| formula | symmetry | system | functional | result | measured |
|---|---|---|---|---|---|
| Sc2RuGe2 | C2/m, #12 | - | DFT (r2SCAN) | incompressibility 118 GPa | - |
| Rb2Pb(SeO4)2 | R-3m, #166 | - | hybrid DFT (HSE06) | calculated E_gap 5.27 eV | - |
| MoSI | F-43m, #216 | start: r²SCAN | GW (G₀W₀@r2SCAN) | calculated E_gap 1.66 eV | - |
| LiAuF6 | R-3 | - | r2SCAN+rVV10 | mass per unit volume 5.69 g/cc; decomposition energy (negative if stable) -128 meV atom⁻¹; crystal binding energy relative to isolated atoms 3.01 eV/atom | - |
| CaFe2Ni3 | P6/mmm | - | DFT (r2SCAN) | maximum atomic magnetic moment μ_max 3.00 μB; saturation magnetization 1.03 T; magnitude of the spin polarisation P at the Fermi energy 35 %; FM stabilisation energy against the most favourable competing order 71 meV per magnetic atom | - |
| ordered ZrI1.25Br0.75 | Pm, #6 | - | HSEsol | calculated E_gap 0.87 eV | - |
| V2Pt3 | I4/mmm | element: Pt | PET-OMat, harmonic (on a structure that the potential relaxed and DFT didn't) | lowest zone-center optical phonon frequency (MLIP, imaginary shown as negative) 67 cm-1; MLIP highest zone-center phonon frequency without the non-analytical correction 284 cm-1; phonon ω_min over cell-doubling q (ML potential, < 0 if imaginary) 36 cm-1; largest imaginary phonon frequency from a machine-learning potential (given as negative, 0 if none) 0 cm-1; upper limit of the phonon spectrum predicted by an ML potential 291 cm-1; average phonon frequency from a machine-learning interatomic potential 160 cm-1 | - |
| CoGaAl2O6 | R3, #146 | - | r2SCAN+U | V/N 8.8 Å3/atom | - |
| CaGdI5 | P1 | - | DFT (r2SCAN) | heat of formation -1.59 eV/atom | - |
| MgTa2S4 | Pmma, #51 | - | DFT (r2SCAN) | incompressibility 100 GPa | - |
| V7O8 | I-42m, #121 | - | r2SCAN+U | mass per unit volume 5.23 g/cc; decomposition energy (negative if stable) 25 meV atom⁻¹; electronic DOS g(EF) 0.40 per eV per atom | - |
| TlVCl3 | P63/mmc, #194 | - | DFT (r2SCAN) | mass per unit volume 4.81 g/cc; decomposition energy (negative if stable) -31 meV atom⁻¹; crystal binding energy relative to isolated atoms 3.66 eV/atom | - |
| Li7Sn2 | Cmmm | - | DFT (r2SCAN) | mass per unit volume 2.98 g/cc; decomposition energy (negative if stable) 1 meV atom⁻¹; crystal binding energy relative to isolated atoms 2.36 eV/atom; electronic DOS g(EF) 0.14 per eV per atom | density = 2.99 g/cm³ (Ge2Li7 type) |
| Li3FePdO5 | P21/m, #11 | - | r2SCAN+U | maximum atomic magnetic moment μ_max 3.86 μB; saturation magnetization 0.00 T; FM stabilisation energy against the most favourable competing order -41 meV per magnetic atom | - |
| Hf9Re4Be | P63/mmc, #194 | - | DFT (r2SCAN) | V/N 19.1 Å3/atom | - |
| Rb3FeO4 | P-42c | - | DFT (PBE) | heat of formation -1.37 eV/atom | - |
| TaVC | Pca21, #29 | - | DFT (r2SCAN) | heat of formation -0.56 eV/atom | - |
| CuTaO3 | C2/m, #12 | - | DFT (r2SCAN) | calculated E_gap 1.79 eV | CuTaO3 (R-3c): band gap = 2.23 eV (powder, diffuse reflectance) |
| ZrTi2Sn | P42/mmc, #131 | non-spin-polarized | DFT (r2SCAN) | V/N 19.4 Å3/atom | - |
| LiZnMn2S4 | Pc | - | DFT (r2SCAN) | heat of formation -1.03 eV/atom | - |
| Rb3AlO3 | C2/m, #12 | - | hybrid DFT (HSE06) | calculated E_gap 4.41 eV | - |
| BaWO4 | P3121 | - | DFT (PBE) | mass per unit volume 5.50 g/cc; decomposition energy (negative if stable) 83 meV atom⁻¹; crystal binding energy relative to isolated atoms 6.40 eV/atom | BaWO4 (tetragonal, I41/a): density = 6.4 g/cm³ |
| Ba2CdO3 | Pnma, #62 | - | DFT (r2SCAN) | heat of formation -2.25 eV/atom | - |
| Cs2AgAu | Fm-3m, #225 | - | r2SCAN+rVV10 | net magnetic moment μ 0.00 μB per atom | - |